With PBE+D3, we obtain for SnSi3C2Ge2 (Amm2, No. 38) (under 1.5 GPa pressure) a density of electronic states g(E) within roughly 0.2 eV on either side of the Fermi level of 0.204 states/eV per atom. With PBEsol, we obtain for a sheet of SnSSe (on the lattice of WSSe) a density of electronic states g(E) within roughly 0.2 eV on either side of the Fermi level of 0.543 states/eV per atom. Calculations on Au (Fm-3m) with r²SCAN yield a density of electronic states g(E) within roughly 0.2 eV on either side of the Fermi level of 0.271 states/eV per atom, a Fermi-surface average of v_F of 14.26 10⁵ m/s, a modulus of rigidity (Hill average) of 20.80 GPa, a VRH Young's modulus of 59.73 GPa, a C11 of 170.9 GPa and a C12 of 146.6 GPa. Experimentally, it has a shear modulus of 27 GPa (fcc), a Young's modulus of 80 GPa (fcc, 298 K), a C11 of 190 GPa and a C12 of 163.8 GPa (single crystal). With PBE, we obtain for BaPbH6 (R-3m) (at 12 GPa) (remark: doubtful) a density of electronic states g(E) within roughly 0.2 eV on either side of the Fermi level of 0.011 states/eV per atom. With PBE, we obtain for Li2TiMoO6 (P4/mmm, No. 123) (under 10 GPa pressure) (remark: doubtful) a density of electronic states g(E) within roughly 0.2 eV on either side of the Fermi level of 0.064 states/eV per atom. With PBEsol, we obtain for W2CO (P-6m2, No. 187) (under 15 GPa pressure) a density of electronic states g(E) within roughly 0.2 eV on either side of the Fermi level of 0.478 states/eV per atom and a Fermi-surface average of v_F of 5.812 10⁵ m/s. With PBE, we obtain for GdFeGa2 (Cmmm) a density of electronic states g(E) within roughly 0.2 eV on either side of the Fermi level of 0.808 states/eV per atom, a spin polarization P close to the Fermi level of -27.16 % and a largest local spin magnetic moment μ_spin of 6.774 μ_B. With PBEsol, we obtain for CuPt-ordered GaAs0.5Sb0.5 (R3m, No. 160) (-1.5% [0001] uniaxial strain) a density of electronic states g(E) within roughly 0.2 eV on either side of the Fermi level of 0.029 states/eV per atom, a strain energy E_s of 2.076 meV atom⁻¹ and a σ (uniaxial, tension positive) of -1.655 GPa. With LDA (VWN), we obtain for ordered Cd0.5Hg0.5Se (P4/mmm, No. 123) a density of electronic states g(E) within roughly 0.2 eV on either side of the Fermi level of 0.369 states/eV per atom and a Fermi-surface average of v_F of 5.896 10⁵ m/s. Calculations on RuCoSi2 (P21) (-3% biaxial strain in the (001) plane) with r²SCAN yield a density of electronic states g(E) within roughly 0.2 eV on either side of the Fermi level of 0.660 states/eV per atom. With LAK, we obtain for Y2PdInGe4 (P4/mmm, No. 123) (cell parameters taken from Y2PdInSn4) a density of electronic states g(E) within roughly 0.2 eV on either side of the Fermi level of 0.495 states/eV per atom. With PBE, we obtain for ordered Rb3P0.5As0.5 (P-6m2, No. 187) (remark: doubtful) a density of electronic states g(E) within roughly 0.2 eV on either side of the Fermi level of 0.090 states/eV per atom.